Q: What does DFT-PBEsol give for paolovite (SnPd2)?
A: The lattice constant a is 5.637 Å, the lattice constant b is 4.315 Å and the lattice constant c is 8.108 Å.
In the lab, SnPd2 (Pnma) shows a = 5.65, b = 4.31, c = 8.12 Å (on the paper's own axes).

Q: What does DFT-r2SCAN give for an I dopant on a Se site (I_{Se}) in orthorhombic Sc4As3Se (space group Cmmm) (1 out of 4)?
A: The lattice constant a is 7.792 Å, the lattice constant b is 11.01 Å, the lattice constant c is 3.884 Å, the mean distance from the doped site to its 6 nearest neighbours is 2.953 Å and the change in volume per atom is 1.743 %.

Q: What does DFT-r2SCAN give for a Ga dopant on a Ge site (Ga_{Ge}) in rock salt ThGe (1 out of 16)?
A: The lattice constant a is 6.090 Å, the mean distance from the doped site to its 6 nearest neighbours is 3.069 Å and the change in volume per atom is -0.004 %.

Q: What does DFT-PBEsol give for tetragonal TlCd2AgS4 (space group I-42m)?
A: The lattice constant a is 5.853 Å, the lattice constant c is 11.60 Å, the density is 5.558 g/cm³, the mean distance to the nearest neighbour is 2.514 Å and the mean distance from Cd to its 4 nearest neighbours is 2.529 Å.

Task: estimate the DFT-r2SCAN result for a Ba dopant on a K site (Ba_{K}) in trigonal Cd2NaKSb2 (space group P-3m1) (1 out of 4).
Answer: lattice constant a 4.930 Å, lattice constant c 8.462 Å, mean distance from the doped site to its 6 nearest neighbours 3.628 Å and change in volume per atom -1.887 %

Task: estimate the DFT-r2SCAN result for C substituting for P (next to 2 Al and 2 Ga) in Ga4Al3P2As5 (space group P1) (1 in 4).
Answer: lattice constant a 3.888 Å, lattice constant b 6.794 Å, lattice constant c 11.84 Å, mean distance from the doped site to its 4 nearest neighbours 2.014 Å and change in volume per atom -3.644 %

Task: estimate the DFT-r2SCAN result for Ni substituting for Cu (next to 4 Al and 8 Cu) in Cu5Al4 (space group I4/mmm) (1 in 15).
Answer: lattice constant a 7.836 Å, lattice constant c 3.744 Å, mean distance from the doped site to its 12 nearest neighbours 2.577 Å and change in volume per atom -0.701 %

Q: What does DFT-r2SCAN give for hexagonal Co3Ru3Mo2 (space group P-6m2)?
A: The lattice constant a is 5.304 Å and the lattice constant c is 4.178 Å.

Q: What does DFT-r2SCAN give for a Pb dopant on a Ga site (Pb_{Ga}) in trigonal Ga3Mg6Ba2 (space group P31m) (1 out of 9)?
A: The lattice constant a is 8.700 Å, the lattice constant c is 4.678 Å, the mean distance from the doped site to its 5 nearest neighbours is 2.985 Å and the change in volume per atom is 1.217 %.

Q: What does DFT-r2SCAN give for a Ca dopant on a Sr site (Ca_{Sr}) (12-fold site) in trigonal In3Sr9O2 (space group P-3m1) (1 out of 18)?
A: The lattice constant a is 7.501 Å, the lattice constant c is 9.144 Å, the mean distance from the doped site to its 2 nearest neighbours is 2.395 Å and the change in volume per atom is -0.941 %.

Task: estimate the DFT-r2SCAN result for Au4InBiSb2 (space group I4/mmm).
Answer: lattice constant a 5.747 Å and lattice constant c 11.46 Å

Q: What does DFT-r2SCAN give for a Cu dopant on a Cd site (Cu_{Cd}) (site 2 of 2) in trigonal ZnHgCdTe3 (space group P3m1) (1 out of 8)?
A: The lattice constant a is 4.506 Å, the lattice constant c is 22.19 Å, the mean distance from the doped site to its 4 nearest neighbours is 2.595 Å and the change in volume per atom is -1.579 %.

Task: estimate the DFT-r2SCAN result for an I dopant on a Te site (I_{Te}) (next to 1 Be and 3 Hg) in orthorhombic Hg3BeTe4 (space group Amm2) (1 out of 16).
Answer: lattice constant a 4.461 Å, lattice constant b 9.096 Å, lattice constant c 12.86 Å, mean distance from the doped site to its 4 nearest neighbours 3.158 Å and change in volume per atom 2.025 %

Q: What does r²SCAN+D3(BJ) give for Sb substituting for Te (site 3 of 3) in Hf3ZrS5Te3 (space group P3m1) (1 in 12)?
A: The lattice constant a is 3.743 Å, the lattice constant c is 25.10 Å, the mean distance from the doped site to its 3 nearest neighbours is 2.959 Å and the change in volume per atom is -0.230 %.

Q: What does DFT-r2SCAN give for tetragonal Rh3Ru (space group I4/mmm)?
A: The lattice constant a is 3.794 Å, the lattice constant c is 7.617 Å, the density is 12.41 g/cm³, the mean distance to the nearest neighbour is 2.683 Å and the shortest distance between two atoms is 2.683 Å.

Q: What does DFT-r2SCAN give for Sb substituting for P in Sc6P2S3O (space group P-1) (1 in 6)?
A: The lattice constant a is 3.657 Å, the lattice constant b is 7.337 Å, the lattice constant c is 8.256 Å, the mean distance from the doped site to its 6 nearest neighbours is 2.752 Å and the change in volume per atom is 2.547 %.

Task: estimate the DFT-r2SCAN result for a Cu dopant on a Ti site (Cu_{Ti}) in cubic Rh3Ti (space group Pm-3m) (1 out of 8).
Answer: lattice constant a 3.814 Å, mean distance from the doped site to its 12 nearest neighbours 2.681 Å and change in volume per atom -0.495 %

Task: estimate the DFT-r2SCAN result for an Ag dopant on a Nb site (Ag_{Nb}) in monoclinic NbLaBa2O6 (space group C2/m) (1 out of 4).
Answer: lattice constant a 10.51 Å, lattice constant b 6.078 Å, lattice constant c 6.154 Å, mean distance from the doped site to its 6 nearest neighbours 2.018 Å and change in volume per atom -0.690 %

Task: estimate the r²SCAN+D3(BJ) result for Li2RuBr6 (space group P-31m).
Answer: lattice constant a 6.497 Å, lattice constant c 6.129 Å, density 4.406 g/cm³, mean distance to the nearest neighbour 2.533 Å and mean spacing of the layers 6.129 Å

Task: estimate the DFT-r2SCAN result for a Zn dopant on an Au site (Zn_{Au}) (site 2 of 4) in trigonal Sn5Cu2AgAu4 (space group P3m1) (1 out of 12).
Answer: lattice constant a 4.255 Å, lattice constant c 16.05 Å, mean distance from the doped site to its 8 nearest neighbours 2.823 Å and change in volume per atom -0.316 %

Q: What does DFT-r2SCAN give for In3GaN2As2 (space group Amm2)?
A: The lattice constant a is 3.789 Å, the lattice constant b is 7.781 Å and the lattice constant c is 10.89 Å.

Task: estimate the DFT-HSE06 result for a Mn dopant on a Si site (Mn_{Si}) in orthorhombic ZnSiN2 (1 out of 8).
Answer: lattice constant a 5.311 Å, lattice constant b 6.259 Å, lattice constant c 5.024 Å, mean distance from the doped site to its 4 nearest neighbours 1.853 Å and change in volume per atom 1.377 %

Q: What does DFT-r2SCAN give for SrScSb (space group P4/nmm)?
A: The lattice constant a is 4.572 Å, the lattice constant c is 8.650 Å, the density is 4.671 g/cm³, the mean distance to the nearest neighbour is 3.165 Å and the shortest distance between two atoms is 3.065 Å.

Task: estimate the DFT-r2SCAN result for monoclinic Lu4Te3S4 (space group C2/m).
Answer: lattice constant a 6.610 Å, lattice constant b 13.64 Å, lattice constant c 6.604 Å, density 6.951 g/cm³, mean distance to the nearest neighbour 2.707 Å and β of the conventional cell 103.7 °